Simulation summary

MgSrO$_4$ (No. 5) by RPA@r2SCAN => enthalpy of formation -1.9 eV per atom
AgCNSe (No. 58) by PBEsol => enthalpy of formation 0.4 eV per atom
beryllium oxide (No. 136) by TM => enthalpy of formation -2.8 eV per atom; vs experiment: BeO (P63mc): formation enthalpy -609.4 kJ/mol, or -3.158 eV/atom (298 K, Kubaschewski thermochemical tables)
Mn$_2$GeSe$_4$ (No. 121) by SevenNet-l3i5 (machine-learned potential) (remark: doubtful: it relaxed to a cell whose proportions differ from the given one's by over 8%) => enthalpy of formation -0.4 eV per atom
CsMg3ZnPAs2 (Pmm2) by PET-OMat-S+D3(BJ) (machine-learned potential) => enthalpy of formation -0.6 eV per atom
LaAg$_5$Ba$_2$Se$_5$S (No. 8) by BEEF-vdW => enthalpy of formation -1.1 eV per atom
HfMoC (Fmmm) by HSE06 => enthalpy of formation 0.0 eV per atom
AlGa$_2$Ir$_3$ (No. 123) by HSE06 => enthalpy of formation -0.8 eV per atom
AlInAsSb (No. 115) by r2SCAN => enthalpy of formation -0.3 eV per atom
In$_2$AgAuNi (No. 156) by MACE-MPA-0 (machine-learned potential) => enthalpy of formation -0.1 eV per atom
Os$_2$TiSi (No. 225) by HSE06 => enthalpy of formation -0.9 eV per atom
Rb$_2$As$_2$Cl$_3$F$_5$ (No. 1) by HSE06 (remark: doubtful: it includes the strain energy of another functional's geometry) => enthalpy of formation -2.0 eV per atom
Co$_2$YB$_2$ (No. 139) by r2SCAN => enthalpy of formation -0.5 eV per atom
Pb2CaMoO6 (C2/m) by HSE06 => enthalpy of formation -1.8 eV per atom
Mo4Cu3Pt (Cmm2) by PET-OMat-S (machine-learned potential) => enthalpy of formation 0.1 eV per atom
Cs$_2$PoI$_6$ (No. 87) by r2SCAN => enthalpy of formation -1.2 eV per atom
lithium indium selenide (No. 115) by HSE06 => enthalpy of formation -1.0 eV per atom
Ga2BAlN3As (Pm) by LDA => enthalpy of formation -0.8 eV per atom
Ca5MgSe6 (Cm) by MACE-MPA-0 (machine-learned potential) => enthalpy of formation -1.7 eV per atom
NiCoSi$_2$ (No. 26) by r2SCAN-L => enthalpy of formation -0.4 eV per atom
Zn$_2$La$_3$Ge (No. 65) by PET-OMat-S (machine-learned potential) => enthalpy of formation -0.5 eV per atom
Zn$_2$SrP$_4$ (No. 139) by r2SCAN => enthalpy of formation -0.3 eV per atom
Ti$_2$Zr$_3$HfN$_6$ (No. 164) by r2SCAN => enthalpy of formation -1.9 eV per atom
Nb$_3$HfO$_6$ (No. 148) by LDA => enthalpy of formation -3.0 eV per atom